formula, space group, system, experiment, method, remark, result
CdZnIn4O8 (cadmium zinc indium oxide), "R3m, no. 160", (0001) in-plane biaxial strain of +0.8%, -, DFT-r2SCAN, -, average volume per atom 13.4 Å³/atom
4H-S2Sn, -, +3.6% shear deformation between [0001] and [1-100], "unstrained S2Sn (P-3m1): highest zone-centre phonon = 339 cm⁻¹ (single crystal, room-temperature far-infrared reflectivity)", DFT (LDA), without LO-TO splitting, highest optical phonon frequency at Γ 354 1/cm
Hf2ZrN2 (hafnium zirconium nitride), "C2/m, no. 12", -, -, r²SCAN+D3(BJ)-ATM, -, average volume per atom 14.0 Å³/atom
BClSe, "Amm2, no. 38", -, -, rVV10, -, average volume per atom 24.0 Å³/atom
Br4CsI2KTe, "I-4m2, no. 119", -, -, DFT-r2SCAN, -, calculated density 4.070 g/cm3; average distance from each atom to its closest neighbor 3.048 angstrom; cell parameter a 7.930 angstrom; unit cell dimension c 11.33 angstrom; avg. distance from Cs to its 12 NNs 3.980 angstrom; avg. distance from K to its 12 NNs 3.980 angstrom
BaCaAg4S4 (barium calcium silver sulfide), "C2/m, no. 12", -, -, DFT-PBEsol, without LO-TO splitting, highest optical phonon frequency at Γ 279 1/cm
RbAgS, P4/nmm, -, -, DFT-PBEsol, doubtful, hole conductivity effective mass (directional harmonic mean) 0.842 mₑ
HfPtS3Te, "P3m1, no. 156", -, -, optB88-vdW, -, average volume per atom 23.3 Å³/atom
BPTa2, "P63/mmc, no. 194", -, -, DFT-PBEsol, -, average volume per atom 13.7 Å³/atom
Ca2GeO6Si, "Fm-3m, no. 225", same cell size and shape as Sr2SiGeO6, -, DFT-r2SCAN, -, total (electronic + ionic) dielectric constant 42.1
Ba2YPdO6 (barium yttrium palladium oxide), "Fm-3m, no. 225", -, -, HSEsol, -, density of states within about 0.2 eV of the Fermi energy 0.793 states/eV per atom
Ca2Al2Se5 (calcium aluminum selenide), "P-3m1, no. 164", (0001) in-plane biaxial strain of +1%, -, HSE06+D3, -, lattice strain perpendicular to the (0001) planes -0.789 %